formula & space group & case & experiment & method & result \\
\hline
Hg$_{2}$ZnTe$_{3}$ & No. 44 & - & - & Stillinger-Weber (force field) & lowest zone-center optical phonon frequency (negative if imaginary) 46.67 cm-1 \\
Sc$_{2}$InAlN$_{4}$ & No. 166 & - & - & PET-OMat-S+D3(BJ) (machine-learned potential) & G$_{Hill}$ 120.4 GPa; Young's modulus (Voigt–Reuss–Hill average) 301.4 GPa; C11 384.7 GPa; C12 125.7 GPa; C13 96.10 GPa; C33 417.2 GPa \\
hexagonal lithium phosphide & No. 194 & +3% biaxial strain in the (0001) plane & unstrained Li3P (P63/mmc): volume 14.63 Å³/atom (167 K, diffraction) & PBE+D3 & cell volume per atom 14.7 Å3/atom \\
ZrCrN$_{2}$ & No. 174 & on the lattice of ZrWN2 & - & DFT-PBEsol & average nearest-neighbour interatomic distance 2.096 Å; mean distance between the chromium site and the 6 closest atoms 2.115 Å \\
Ge2SSe & Pmc21 & - & - & rVV10 & cell volume per atom 23.6 Å3/atom \\
InAsO4 & P3121 & - & - & MACE-MPA-0 (machine-learned potential) & lowest zone-center optical phonon frequency (negative if imaginary) 30.15 cm-1 \\
WReS$_{4}$ & No. 187 & - & - & rev-vdW-DF2 & cell volume per atom 17.8 Å3/atom \\
Pb$_{2}$HfSnO$_{6}$ & No. 123 & - & - & RPBE & cell volume per atom 14.7 Å3/atom \\